First-principles data

| compound | symmetry | system | method | remark | result | measured |
|---|---|---|---|---|---|---|
| cubic Hf4CN3 | No. 221 | +1% biaxial strain parallel to (001) | DFT (PBEsol) | - | DOS near EF (about ±0.2 eV) 0.273 states/eV per atom; strain energy 4.488 meV atom⁻¹; average of the two in-plane principal stresses (tension taken as positive) 6.388 GPa | - |
| wurtzite gallium(III) phosphide | No. 186 | -1.5% biaxial strain parallel to (0001) | DFT (PBEsol) | - | mean atomic volume 19.6 Å³/atom | unstrained GaP (F-43m): volume 20.24 Å³/atom (diffraction) |
| trigonal ZrTa3Nb4N8 | No. 156 | +1% biaxial strain parallel to (0001) | rev-vdW-DF2 | - | calculated energy gap 0.00 eV | - |
| rhombohedral LN | No. 161 | +6.75% shear, axes [1-100] and [0001] | DFT (PBE) | - | calculated energy gap 3.38 eV | unstrained LiNbO3 (R3c): band gap 4.0 eV (approximate value) |
| orthorhombic ZrMo3S8 | No. 25 | -1.2% biaxial strain parallel to (010) | PBE+D3(BJ) | - | maximum first-shell bond length around zirconium 2.542 Å; (010) out-of-plane strain 0.420 % | - |
| ZrO2 | P42/nmc | - | DFT (PBEsol) | - | density ρ 6.152 g/cm³; average nearest-neighbor distance ⟨dNN⟩ 2.074 Å; lattice parameter a 3.584 Å; unit-cell edge length c 5.177 Å; shortest distance between zirconium and a neighbouring atom 2.074 Å | density 6.1 g/cm³ (tetragonal), a = 5.11 Å (tetragonal, face-centred fluorite-type cell) |
| rhombohedral Mo4Te3 | No. 166 | +1.6% biaxial (0001) strain at constant perpendicular cell length | DFT (PBE) | - | calculated energy gap 0.00 eV | - |
| Ta3W2C5 | R-3m | -1.5% biaxial strain in the (0001) plane | PET-MAD-S 1.6 (machine-learned potential) | - | strain energy 6.527 meV atom⁻¹; average of the two in-plane principal stresses (tension taken as positive) -6.472 GPa | - |
| monoclinic Ti6CN5 | No. 12 | +1.5% biaxial strain parallel to (100) | DFT (PBE) | - | DOS near EF (about ±0.4 eV) 0.383 states/eV per atom; strain energy 7.291 meV atom⁻¹; average of the two in-plane principal stresses (tension taken as positive) 7.994 GPa | - |
| trigonal Sb4Al2P3As3 | No. 156 | external pressure of 1 GPa | PBE+D3(BJ) | - | mean atomic volume 26.3 Å³/atom | - |
| TiNiSi | F-43m | - | DFT (PBE) | - | mean atomic volume 14.5 Å³/atom | TiNiSi (Pnma): volume 13.19 Å³/atom (diffraction) |
| AlGa3O6 | R3 | - | GFN1-xTB (tight binding) | - | mean atomic volume 10.3 Å³/atom | - |
| trigonal BaCd2P2 | No. 164 | -2.4% biaxial strain parallel to (0001) | DFT (PBE) | - | lattice parameter a 4.344 Å; unit-cell edge length c 7.720 Å; density ρ 5.582 g/cm³; average nearest-neighbor distance ⟨dNN⟩ 2.757 Å; shortest Ba–neighbor distance in the first coordination shell 3.237 Å; maximum first-shell bond length around barium 3.237 Å | unstrained BaCd2P2 (P-3m1): a = 4.402 Å (powder, Guinier X-ray diffraction) |
| tetragonal Ba2HfReO6 | No. 123 | +2.25% shear, axes [110] and [001] | PW91 | - | DOS near EF (about ±0.2 eV) 0.263 states/eV per atom; strain energy 1.871 meV atom⁻¹; shear component of the stress tensor 1.920 GPa | - |
| Tl3AsSe2S | Cm | at 4 GPa | DFT (PBE) | doubtful: the gap is so narrow that the bands may be crossed or inverted | calculated direct gap Eg,dir 0.054 eV | - |
| monoclinic HfSnSi2O8 | No. 3 | -1% biaxial strain parallel to (010) | DFT (PBE) | - | strain energy 1.913 meV atom⁻¹; average of the two in-plane principal stresses (tension taken as positive) -2.474 GPa | - |
| rhombohedral Zr2Ta3C5 | No. 166 | -2.4% biaxial strain parallel to (0001) | DFT (PBEsol) | - | (0001) out-of-plane strain 1.617 % | - |
| trigonal TiNb2CN2 | No. 156 | - | DFT (r2SCAN) | - | ΔHf -1.19 eV/atom | - |
| monoclinic AlB5P6 | No. 8 | - | DFT (PBE) | - | hole effective mass (harmonic mean over directions) 0.307 m₀ | - |
| rhombohedral Al5PAs4 | No. 160 | - | DFT (PBEsol) | - | mean atomic volume 22.4 Å³/atom | - |
| orthorhombic Li4Co4PAs3 | No. 38 | - | MACE-MPA-0 (machine-learned potential) | - | lowest zone-centre optic mode frequency (negative when imaginary) 84.35 1/cm | - |
| Al4PAs2Sb | R3m | +1% uniaxial strain along [0001] | GFN1-xTB (tight binding) | - | strain energy 0.740 meV atom⁻¹; uniaxial stress σ (positive in tension) 1.027 GPa | - |
| MoHfS4 | P-6m2 | - | PBE+D3(BJ) | - | density ρ 5.811 g/cm³; average nearest-neighbor distance ⟨dNN⟩ 2.474 Å; lattice parameter a 3.324 Å; unit-cell edge length c 12.03 Å; mean Hf-site bond distance (CN = 6) 2.507 Å | - |
| monoclinic NiPt | No. 3 | -1.6% uniaxial deformation along [001] | DFT (PBE) | - | total magnetic moment per atom 0.49 μB/atom | unstrained NiPt (disordered, Fm-3m): saturation moment per atom 0.25 μB (disordered, vibrating sample magnetometer) |